- tetragonal AuPd6Fe (P4/mmm): DFT (PBE) volume 15.3 Å³/atom
- monoclinic PtCo2VSi2 (P21/m): SevenNet-l3i5 (machine-learned potential) shear modulus (Hill average) 59.56 GPa, Young's modulus (Hill average) 162.9 GPa, Poisson's ratio (Hill average) 0.367, longitudinal speed of sound in a polycrystal 5.484 km/s, transverse speed of sound in a polycrystal 2.511 km/s, elastic Debye temperature 364.9 K
- hexagonal MoTiS4 (P-6m2): DFT-LDA shear modulus (Hill average) 34.71 GPa, Young's modulus (Hill average) 88.19 GPa, elastic constant C11 204.3 GPa, elastic constant C12 67.21 GPa, elastic constant C13 16.70 GPa, elastic constant C33 68.29 GPa
- WSeTe (P63mc), +1.5% biaxial strain in the (0001) plane: PBE+D3(BJ) calculated band gap 0.67 eV
- trigonal CuAgCo (P3m1): DFT (PBEsol) density of states within about 0.4 eV of the Fermi level 0.841 states/eV per atom, largest spin moment on one atom 1.739 μB
- LiCrMn3O8 (R3m): PBE+U largest spin moment on one atom 3.240 μB
- rhombohedral ZnCs2SeSO6 (R-3m), ordering with R-3m symmetry, 100% of pairs unlike: DFT (PBEsol) mean electron effective mass 0.59 m_e
- ZrTiPt2Si4 (Pm), -1.5% biaxial strain in the (010) plane: DFT (PBE) density of states within about 0.2 eV of the Fermi level 0.369 states/eV per atom, energy relative to the unstrained cell 4.590 meV/atom, mean in-plane stress, positive in tension -3.108 GPa
- orthorhombic Hf3SiO8 (Immm), -2.25% (100) biaxial strain: LAK hole mass (harmonic mean over directions) 1.703 m_e, energy relative to the unstrained cell 16.50 meV/atom, mean in-plane stress, positive in tension -10.12 GPa
- B2 CdTm: DFT-LDA net magnetic moment 0.61 μB/atom
- MnFeCr4S8 (F-43m), -3% uniaxial strain along [110]: DFT (PBEsol) (remark: not the ground state) volume 17.1 Å³/atom
- Fe3Ni2 (Fmmm), +1% biaxial strain in the (001) plane, other dimensions held: rSCAN density of states within about 0.2 eV of the Fermi level 0.757 states/eV per atom, spin polarisation near the Fermi level -63.99 %, largest spin moment on one atom 2.785 μB; vs observed: unstrained Fe0.6Ni0.4 (alloy, Fm-3m): ordered moment = 2.44 μB (polycrystal, for Fe, 298 K, disordered, neutron scattering)
- rhombohedral Pb5C4Ge (R3m): DFT-LDA volume 20.2 Å³/atom
- GaBiTe3, sheet: rSCAN (remark: doubtful) electron affinity 4.06 eV
- tetragonal AlNi6Hf (P4/mmm): MACE-MPA-0 (machine-learned potential) bulk modulus 174 GPa
- CsSbO2 (C2/c): DFT (PBEsol) (remark: doubtful) hole mass (harmonic mean over directions) 3.144 m_e
- rhombohedral ZrSnO3 (R3m), -0.5% (0001) biaxial strain: r2SCAN meta-GGA static dielectric constant 22.5
- tetragonal NbZrPb2O6 (P4/mmm): DFT (PBE) density of states within about 0.2 eV of the Fermi level 0.334 states/eV per atom
- rock-salt LaTe: DFT (PBE) (remark: without LO-TO splitting) highest zone-center phonon frequency 146 cm-1
- rhombohedral MnNi (R-3m), -1.5% (0001) biaxial strain: MACE-MPA-0 (machine-learned potential) volume 11.1 Å³/atom; vs observed: unstrained MnNi (P4/mmm): volume = 11.89 Å³/atom (diffraction)
- hexagonal AlInO3 (P63/mmc): DFT (PBEsol) hole mass (harmonic mean over directions) 1.447 m_e
- orthorhombic ZrAg2BaTe4 (Cmm2), +3% [100] uniaxial strain: DFT (PBE) volume 35.8 Å³/atom
- tetragonal GaCe2Sb4As (I4mm): DFT (PBEsol) formation energy -0.59 eV/atom
- rhombohedral Cu3Ru2 (R-3m), -0.5% (0001) biaxial strain: DFT (PBEsol) strain normal to the (0001) plane 0.358 %